DFT results

formula & symmetry & system & method & remark & result & experiment \\
\hline
Ru3GaC & Pm-3m & - & SOGGA & - & computed E_gap 0.00 eV & - \\
Hf1 Se4 Ta1 & P-3m1 & - & rev-vdW-DF2 & - & computed E_gap 0.00 eV & - \\
Al1 As1 Ga1 P1 & Pmm2 & pressure: 6 GPa & HSE & - & computed E_gap 1.76 eV & - \\
Hg1 Mg1 Te2 & Amm2 & - & optB86b-vdW & - & computed E_gap 0.37 eV & - \\
C4 Cl4 S3 & P-1 & pressure: 2 GPa & rev-vdW-DF2 & - & computed minimum direct band gap 1.833 eV & - \\
Cd4 N3 & I4/mmm & - & GGA-PBEsol & - & ΔHf 0.67 eV/atom & - \\
Fe4 Ni1 Pt3 & Pmmm & - & HSE & - & average volume per atom 13.7 A^3/atom & - \\
ScSb & P4/mmm & - & PET-OMat-S (machine-learned potential) & - & ΔHf -0.61 eV/atom & ScSb (Fm-3m): formation enthalpy -224 kJ/mol (298 K, direct synthesis calorimetry) \\
Sn3Ge5Si6 & Cm & - & r²SCAN & doubtful: the gap is so narrow that the bands may be crossed or inverted & computed E_gap 0.05 eV & - \\
Al1 Ge1 Ta1 & I4mm & - & SCAN & - & computed E_gap 0.00 eV & - \\
C & Cmcm & - & LCBOP (force field) & - & total-energy difference E − E_C2/m 144.5 meV per atom & - \\
Al1 Ba2 Zn1 & Imm2 & - & MACE-MPA-0 (machine-learned potential) & - & G_VRH 10.96 GPa; E_Hill 28.75 GPa; ν (Hill average) 0.311; isotropic aggregate VP 2.941 km s⁻¹; isotropic aggregate VS 1.539 km s⁻¹; θD from elastic constants 159.9 K & - \\
C6 Nb5 Ta1 & R32 & - & WC & - & mean density of states in a window of roughly ±0.4 eV centred on EF 0.432 states/eV per atom & - \\
Cd3 Pb1 Te4 & Pm-3m & - & GGA-PBEsol & - & B0 53 GPa & - \\
La2 Pd1 Pt1 & Pmc21 & - & HSE & - & computed E_gap 0.00 eV & - \\
Pb1 Se5 Sn4 & R-3m & - & TM & - & ΔHf -0.47 eV/atom & - \\